Computed values

| Formula | Symmetry | Case | Method | Remark | Result | observed |
|---|---|---|---|---|---|---|
| BaCu2SnS3Se | P1 | - | DFT-HSE06 | - | calculated energy gap 2.13 eV | BaCu2SnS3Se (P31): band gap 1.8 eV |
| MgPd5 | P-62m | keeping the RuPd5 lattice | DFT-HSE06 | - | calculated energy gap 0.00 eV | - |
| orthorhombic MgSiN2 | Pna21 | -1.2% uniaxial strain along [100] | M05 | - | calculated energy gap 7.00 eV | unstrained MgSiN2 (wurtzite-type superstructure, orthorhombic, Pna21): band gap 5.6 eV (powder, X-ray absorption and emission spectroscopy) |
| BaZn2GeAl | I4mm | - | DFT-HSE06 | - | volume per atom 22.3 Å3/atom | - |
| AgGaSiSe4 | I-4 | - | DFT-PBEsol | without LO-TO splitting | highest Γ-point phonon frequency 409 cm⁻¹ | - |
| K2HgSiSSe3 | Cm | - | TPSS | - | calculated energy gap 0.81 eV | - |
| TiRu3 | P6_3/mmc | - | vdW-DF3-opt1 | - | volume per atom 13.9 Å3/atom | - |
| LaPd4Zn | F-43m | - | HISS | - | DOS within ~0.2 eV of EF 0.306 states/eV per atom | - |
| BaZnOSe | Cmcm | - | PET-MAD-S 1.6+D3(BJ) (machine-learned potential) | - | volume per atom 20.4 Å3/atom | - |
| β-Nb2C | - | - | DFT-r2SCAN | - | ρph(300 K) in the ab plane 42.58 uOhm cm; phonon resistivity ρph parallel to c at T = 300 K 30.39 uOhm cm; electron-phonon interaction constant lambda 0.337; average distance an electron travels between collisions at 300 K 5.702 nm | Nb2C (hcp, P63/mmc): resistivity 65 μΩ cm (298 K) |
| W2IrRh | P4/mmm | - | DFT-HSE06 | without LO-TO splitting | highest Γ-point phonon frequency 205 cm⁻¹ | - |
| ZrTa2C2 | Immm | - | r2SCAN+SOC | - | volume per atom 13.9 Å3/atom | - |
| Ag2TeI4 | I4/m | biaxially strained by +1.6% in the (100) plane | AM05 | without LO-TO splitting | highest Γ-point phonon frequency 139 cm⁻¹ | - |
| Fr2RbH3 | I4/mmm | -3% biaxial strain parallel to (100), zero out-of-plane strain | DFT-r2SCAN | - | ε(0) 9.4 | - |
| YScO3 | R3c | - | DFT-HSE06 | - | calculated energy gap 6.33 eV | YScO3 (phase not stated): band gap 5.8 eV (film, co-sputtered on Ge) |
| Ti2RuSi2 | C2/m | - | vdW-DF2 | - | volume per atom 15.6 Å3/atom | - |
| Cd2PbZnSTe3 | Amm2 | - | mTASK | - | electron effective mass 0.32 mₑ | - |
| Mn2RuC6P6 | P-31m | - | DFT-HSE06 | not the ground state | incompressibility 22 GPa | - |
| hexagonal MnCoGe | P6_3/mmc | biaxially strained by +2.4% in the (10-10) plane | AM05 | - | DOS within ~0.2 eV of EF 0.884 states/eV per atom; spin polarisation in the vicinity of the Fermi level -30.57 %; max. atomic spin moment ms 3.072 μB | MnCoGe (hexagonal Ni2In-type, P63/mmc): ordered moment 2.4 μB (for Mn, NMR) |
| Sr3Se2Te | P-3m1 | - | TM | - | calculated minimum direct energy gap 2.359 eV | - |
| PtS2Cl2 | C2/m | - | vdW-DF-cx | doubtful | electron effective mass 0.51 mₑ | - |
| Cd2MnI6 | P-31m | - | optPBE-vdW | - | calculated energy gap 1.33 eV | - |
| ordered Hf0.5Zr0.5RuSb | P-4m2 | under uniaxial strain of -1.2% in the [110] direction | PBEsol+DMFT | - | long-time d-shell moment in the paramagnet (maximum over sites) 0.126 μB; maximum instantaneous local moment of a d shell 1.444 μB; mass enhancement factor 1.070 | - |
| CaNi4O8 | R-3m | -1% uniaxial strain along [0001] | DFT-PBEsol | - | lowest optical-branch frequency at the BZ center (negative for an imaginary mode) 140.4 cm⁻¹ | - |
| TlHgRhI6 | P312 | - | DFT-HSE06 | - | calculated energy gap 1.68 eV | - |
| HfZrSSe2Te | P1 | - | rVV10 | - | formation energy from the elements -1.26 eV/atom | - |
| Hf3C2N | P-3m1 | - | optB86b-vdW | - | DOS within ~0.2 eV of EF 0.161 states/eV per atom | - |
| ordered NaBa0.5Sr0.5As | P-4m2 | - | PET-OMAD-S (machine-learned potential) | - | volume per atom 32.2 Å3/atom | - |
| ordered Co4Sn0.5Ge0.5 | C2/m | - | DFT-PBEsol | - | isotropic aggregate VP 5.397 km/s; polycrystalline transverse sound velocity 2.784 km/s; Debye temperature from elastic wave velocities 397.5 K | - |
| Sr2HfTe4 | Pbam | - | DD-RSH-CAM | - | calculated energy gap 1.20 eV | - |
| CuNb2Sb3 | P-4m2 | under uniaxial strain of +0.75% in the [001] direction | DFT-r2SCAN | - | lattice parameter a 3.754 Å; lattice parameter c 8.472 Å; calculated density 8.549 g/cm³; mean nearest-neighbour (NN) spacing 2.789 Å; distance from niobium to the closest atom in its first coordination shell 2.856 Å; longest Nb bond length in the first coordination shell 3.028 Å | - |
| 3C-SiC | F-43m | +4.5% biaxial strain parallel to (111), zero out-of-plane strain | HISS | - | calculated energy gap 2.57 eV | unstrained SiC (cubic 3C zincblende, F-43m): band gap 2.4 eV |